PBEsol gives NiGe3S2Te2 (R-3m, no. 166) an energy of formation of -0.1 eV per atom.
PET-OMat-S (machine-learned potential) gives La3Sc2In2N7 (I4/mmm, no. 139) an energy of formation of -0.9 eV per atom.
MACE-MPA-0 (machine-learned potential) gives AgZnPS2O2 (C2, no. 5) an energy of formation of -1.1 eV per atom.
PET-OMat-S (machine-learned potential) predicts that TiPdGe (P-6m2, no. 187) has an energy of formation of -0.6 eV per atom.
r2SCAN gives BePbHgSe3 (Cm, no. 8) an energy of formation of -0.5 eV per atom.
RPA@r2SCAN predicts that MnBiO3 (Pm-3m, no. 221) has an energy of formation of -1.5 eV per atom.
r2SCAN+SOC predicts that Hf6Sb2As (P-62m) has an energy of formation of -0.6 eV per atom.
optB86b-vdW predicts that Ta4BC (P4/mbm, no. 127) (remark: doubtful: it includes the strain energy of another functional's geometry) has an energy of formation of -0.4 eV per atom.
r2SCAN+rVV10 gives Mg2Cd5ZnO8 (P4mm, no. 99) (remark: doubtful: it includes the strain energy of another functional's geometry) an energy of formation of -1.3 eV per atom.
PBEsol predicts that Cu3AsSe4 (Pc, no. 7) has an energy of formation of -0.1 eV per atom. Measurements on Cu3AsSe4 (I-42m) find a formation enthalpy of -150 kJ/mol (at 298 K, by electromotive force measurements).
OFR2 predicts that Fe6Si (R-3m, no. 166) (remark: doubtful: it includes the strain energy of another functional's geometry) has an energy of formation of -0.2 eV per atom.
vdW-DF predicts that Y3Se2S2 (C2/m, no. 12) (remark: doubtful: it includes the strain energy of another functional's geometry) has an energy of formation of -2.1 eV per atom.
r2SCAN predicts that MgPb3S2Se2 (R-3m, no. 166) has an energy of formation of -0.9 eV per atom.
AM05 predicts that AsSbSTe2 (Imm2, no. 44) (remark: doubtful: it includes the strain energy of another functional's geometry) has an energy of formation of 0.1 eV per atom.
PET-MAD-S 1.6 (machine-learned potential) predicts that NbSiC2 (Pmc2_1, no. 26) has an energy of formation of 0.0 eV per atom.
PBEsol predicts that CoAu3 (I4/mmm, no. 139) (remark: not the ground state) has an energy of formation of 0.2 eV per atom.